DFT results

Crystal  Symmetry  System  Method  Remark  Result  observed
InGa₂BAs₄  P4̄m2  -  MACE-MPA-0 (machine-learned potential)  -  volume 23 Å³ per atom  -
C₁₆H₂₂Br₆F₂As₂Sn  P1̄  -  optB86b-vdW  doubtful  m_h* (harmonic average over directions) 3.029 mₑ  -
SrPbTe2  P4/mmm  -  optB88-vdW  -  volume 36 Å³ per atom  -
SiP  Pnnm  at 8 GPa  r²SCAN+SOC  -  calculated energy gap 0.0 eV  SiP (Cmc21) at ambient pressure: band gap 1.71 eV
CaAu₄Sb₂  R3̄m  -  DFT-r2SCAN  -  lattice parameter a 4.692 Å; length of lattice vector c 25.05 Å; mass density 11.17 g/cc; average nearest-neighbor distance 2.795 Å  -
Cs2Cu2ZrTe4  C222  -2.25% biaxial strain in the (001) plane  DFT-HSE06  -  lattice parameter a 6.193 Å; lattice parameter b 15.17 Å; length of lattice vector c 6.414 Å; mass density 5.483 g/cc; average nearest-neighbor distance 2.937 Å; shortest Zr–neighbor distance in the first coordination shell 2.719 Å  -
C26H10N4  P-1  at 2 GPa  DFT (LDA)  -  volume 9 Å³ per atom  C26H10N4 (P-1) at ambient pressure: volume 12.45 Å³/atom (100 K, diffraction)
FeAlGe  Pnma  -  AM05  doubtful: it includes the strain energy of another functional's geometry  E − E(P4/nmm) 74.95 meV atom⁻¹  -
Mo₂NbGe₂  P4/mbm  -  DFT-HSE06  doubtful  density of states within about 0.2 eV of the Fermi energy 0.636 states/eV per atom  -
C₆H₁₈B₃Cl₆N₃Pb₃  R3c  -  LAK  doubtful: it includes the strain energy of another functional's geometry  ΔE_f -0.5 eV per atom  -
Pd3In2  P-3m1  -  TPSS  -  density of states within about 0.2 eV of the Fermi energy 0.479 states/eV per atom  -
Cs₂ScI₅  P4/mmm  -  DFT-HSE06  -  ΔE_f -1.7 eV per atom  -